First-principles data

compound & symmetry & system & expt. & theory & remark & result \\
\hline
GeNbSiZr & Pmmm & - & - & PET-OMAD-S (machine-learned potential) & - & lowest optical phonon at the zone centre (negative if imaginary) -52.32 cm⁻¹ \\
HfO6Sr2Ti & Amm2 & (001) biaxial strain, ε = +1.5% & - & vdW-DF-cx & doubtful & hole mass (harmonic mean over directions) 1.354 m_e \\
Li6Se8SiW & P-42m & - & - & r²SCAN & - & density of states within about 0.4 eV of the Fermi level 0.445 states/eV per atom \\
HfSSe & P3m1 & +1% biaxial strain in the (0001) plane & - & HSE06 & - & calculated smallest direct gap 2.405 eV \\
Si3SrZn & I4mm & - & - & PET-MAD-S 1.6 (machine-learned potential) & - & shear modulus (Hill average) 28.00 GPa; Young's modulus (Hill average) 73.61 GPa; elastic constant C11 91.46 GPa; elastic constant C12 62.31 GPa; elastic constant C13 39.15 GPa; elastic constant C33 132.0 GPa \\
C3HfTi2 & I4/mmm & - & - & PBEsol & - & volume 10.8 Å³ per atom \\
AsInPd5 & P4/mmm & (001) biaxial strain, ε = +2% & - & SCAN & - & density of states within about 0.2 eV of the Fermi level 0.199 states/eV per atom \\
HfNTi & Cmmm & uniaxial strain ε = -1% along [100] & - & optB88-vdW & - & volume 13.8 Å³ per atom \\
MgZn3O4 & P3m1 & +0.8% biaxial strain in the (0001) plane & - & r²SCAN & - & strain normal to the (0001) plane -0.841 % \\
CsCl-type BrTl & - & - & bulk modulus = 21.3 GPa (CsCl structure, 300 K, isothermal, corrected from adiabatic value) & PBEsol & - & bulk modulus 27 GPa \\
Ga2NbTi & Pmmm & - & - & PBEsol & - & volume 15.5 Å³ per atom \\
LuO8ScTa2 & P2 & +3% strain along [001], no Poisson relaxation & - & PBEsol & - & hole mass (harmonic mean over directions) 2.401 m_e \\
CdO2Sn & P4/nmm & P = 3 GPa & - & rev-vdW-DF2 & - & lattice constant a 4.012 Å; lattice constant c 7.622 Å; density 7.122 g/cm³; mean distance to the nearest neighbour 2.233 Å; shortest distance from Sn to its first shell of neighbours 2.280 Å; longest distance from Sn to its first shell of neighbours 2.280 Å \\
vacancy-ordered double perovskite Cl6Cs2Sn & Fm-3m & - & optical gap = 4.89 eV (powder, diffuse reflectance) & HSEsol & - & calculated band gap 3.94 eV \\
CuGeO2 & P4/nmm & P = 7.5 GPa & - & r²SCAN & - & volume 13.0 Å³ per atom \\
CdLiO4P & I-4 & - & - & PBE+D3(BJ) & - & calculated band gap 3.15 eV \\